compound  space group  case  method  result  measured
TiRuO4  P-421m  -  DFT (r2SCAN)  lattice constant a 4.611 Å; lattice constant c 5.913 Å  -
trigonal GeSi5  P-3m1  C_Ge, 1 in 6  DFT-PBE  lattice constant a 3.855 Å; lattice constant c 18.86 Å; mean distance from the doped site to its 4 nearest neighbours 2.011 Å; change in volume per atom -3.762 %  -
hexagonal O6TiY3  P-62m  -  DFT (r2SCAN)  lattice constant a 6.830 Å; lattice constant c 4.236 Å  -
Be3CuO4  Amm2  N substituting for O (next to 4 Be), 1 in 16  DFT-PBE  lattice constant a 2.771 Å; lattice constant b 6.671 Å; lattice constant c 7.339 Å; mean distance from the doped site to its 4 nearest neighbours 1.680 Å; change in volume per atom 0.205 %  -
orthorhombic CNNb2  Pmm2  -  DFT-PBE  lattice constant a 2.868 Å; lattice constant b 3.014 Å; lattice constant c 5.203 Å  -
Ti3C2Ge  P63/mmc  In substituting for Ge, 1 in 8  DFT-PBEsol  lattice constant a 3.070 Å; lattice constant c 17.86 Å; mean distance from the doped site to its 12 nearest neighbours 2.944 Å; change in volume per atom 1.150 %  -
trigonal C2SiTi  P3m1  Al_Ti, 1 in 9  DFT-PBEsol  lattice constant a 3.208 Å; lattice constant c 5.164 Å; mean distance from the doped site to its 4 nearest neighbours 1.994 Å; change in volume per atom 0.078 %  -
CsCl-type CdSr  -  Ca_Sr, 1 in 16  DFT (r2SCAN)  lattice constant a 4.027 Å; mean distance from the doped site to its 8 nearest neighbours 3.415 Å; change in volume per atom -0.972 %  -
rhombohedral GaN4Sc2Y  R3m  -  DFT-PBE  lattice constant a 3.249 Å; lattice constant c 31.18 Å  -
rhombohedral O2Ti3  R-3c  -  DFT-PBEsol  lattice constant a 5.062 Å; lattice constant c 14.73 Å; density 5.351 g/cm³; mean distance to the nearest neighbour 2.057 Å; shortest distance between two atoms 2.057 Å  -
Zr4C3N  Pm-3m  O substituting for C, 1 in 12  DFT-PBE  lattice constant a 4.678 Å; mean distance from the doped site to its 6 nearest neighbours 2.399 Å; change in volume per atom -0.291 %  -
orthorhombic Si2VZr  Pmn2_1  -  DFT (LDA)  lattice constant a 3.667 Å; lattice constant b 6.420 Å; lattice constant c 5.032 Å; density 5.561 g/cm³; mean distance to the nearest neighbour 2.479 Å; shortest distance between two atoms 2.404 Å  -
tetragonal Cd3CuTh8  P422  Al_Cd (site 3 of 3), 1 in 6  DFT (r2SCAN)  lattice constant a 7.819 Å; lattice constant c 5.588 Å; mean distance from the doped site to its 2 nearest neighbours 2.759 Å; change in volume per atom -0.675 %  -
Sn2GeSeTe2  P3m1  -  DFT (r2SCAN)  lattice constant a 4.298 Å; lattice constant c 11.15 Å; density 6.000 g/cm³; mean distance to the nearest neighbour 2.905 Å; shortest distance between two atoms 2.850 Å  -
monoclinic HfO6RuSr2  C2/m  Ag_Sr, 1 in 8  DFT-PBE  lattice constant a 9.845 Å; lattice constant b 5.694 Å; lattice constant c 5.722 Å; mean distance from the doped site to its 12 nearest neighbours 2.908 Å; change in volume per atom -0.696 %  -
monoclinic Mo2Ta2W  C2/m  -  DFT-PBE  lattice constant a 13.21 Å; lattice constant b 4.526 Å; lattice constant c 2.816 Å; density 14.70 g/cm³; mean distance to the nearest neighbour 2.759 Å; β of the conventional cell 98.21 °  -
orthorhombic NiO2Sr  Cmcm  -  DFT-PBEsol  lattice constant a 3.661 Å; lattice constant b 16.12 Å; lattice constant c 3.707 Å; density 5.414 g/cm³; mean distance to the nearest neighbour 2.015 Å; shortest distance between two atoms 1.865 Å  a = 3.581, b = 16.362, c = 3.915 Å (diffraction, on the paper's own axes)
orthorhombic AsGaIn3Sb3  Pmm2  -  DFT-PBEsol  lattice constant a 4.463 Å; lattice constant b 4.468 Å; lattice constant c 12.63 Å  -
ZrNb2CN2  C2/m  Ti substituting for Zr, 1 in 5  DFT (r2SCAN)  lattice constant a 5.499 Å; lattice constant b 9.478 Å; lattice constant c 3.182 Å; mean distance from the doped site to its 6 nearest neighbours 2.198 Å; change in volume per atom -1.472 %  -
TaNbN2  P-6m2  -  DFT-PBEsol  lattice constant a 2.951 Å; lattice constant c 5.537 Å; density 12.01 g/cm³; mean distance to the nearest neighbour 2.193 Å; mean distance from N to its 6 nearest neighbours 2.195 Å  -
orthorhombic AlCuTi2  Pmmm  -  DFT-PBEsol  lattice constant a 2.880 Å; lattice constant b 3.872 Å; lattice constant c 5.272 Å  -
CdIn13As8Sb6  P1  -  DFT (r2SCAN)  lattice constant a 7.694 Å; lattice constant b 11.74 Å; lattice constant c 11.78 Å  -
hexagonal CrMo2N3  P-6m2  Sb_Mo, 25% Sb  DFT-PBEsol  lattice constant a 2.838 Å; lattice constant c 8.790 Å; mean distance from the doped site to its 6 nearest neighbours 2.637 Å; change in volume per atom 10.23 %  -
monoclinic C3Si13  Pm  Sb_Si (site 11 of 13), 3.85% Sb  DFT-PBE  lattice constant a 6.516 Å; lattice constant b 3.515 Å; lattice constant c 11.88 Å; mean distance from the doped site to its 4 nearest neighbours 2.507 Å; change in volume per atom 4.128 %  -
ScYO3  C2/m  -  DFT-PBEsol  lattice constant a 12.04 Å; lattice constant b 3.277 Å; lattice constant c 6.989 Å; density 4.537 g/cm³; mean distance to the nearest neighbour 2.083 Å; β of the conventional cell 105.1 °  ScYO3 (perovskite, Pnma): density 4.931 g/cm³ (from unit-cell volume)
MnFe2Co  P2/m  -  DFT-PBE  lattice constant a 2.460 Å; lattice constant b 4.001 Å; lattice constant c 4.702 Å; β of the conventional cell 100.2 °  -
hexagonal Al2Co3Ir3  P-6m2  Ni_Co, 11.1% Ni  DFT-PBEsol  lattice constant a 5.335 Å; lattice constant c 4.104 Å; mean distance from the doped site to its 12 nearest neighbours 2.615 Å; change in volume per atom -0.032 %  -
Pt2Al3  P-3m1  -  DFT-PBE  lattice constant a 4.235 Å; lattice constant c 5.243 Å  a = 4.207, c = 5.173 Å (Ni2Al3 type, powder XRD with LaB6 standard)
FeSi-type RuSi  P2_13  Ga_Si, 1 in 16  DFT (r2SCAN)  lattice constant a 4.717 Å; mean distance from the doped site to its 13 nearest neighbours 2.732 Å; change in volume per atom 0.474 %  -
trigonal GaIn3Se3Te  P3m1  -  PBE+D3(BJ)  lattice constant a 4.045 Å; lattice constant c 16.60 Å  -
orthorhombic HfSi2Ti  Pmn2_1  Zr_Hf, 12.5% Zr  DFT (r2SCAN)  lattice constant a 3.700 Å; lattice constant b 6.695 Å; lattice constant c 5.133 Å; mean distance from the doped site to its 7 nearest neighbours 2.750 Å; change in volume per atom 0.302 %  -
monoclinic AlGa3O6  Cm  Si_Ga (site 3 of 3), 1 in 9  DFT-PBEsol  lattice constant a 12.20 Å; lattice constant b 3.000 Å; lattice constant c 5.791 Å; mean distance from the doped site to its 4 nearest neighbours 1.663 Å; change in volume per atom 0.621 %  -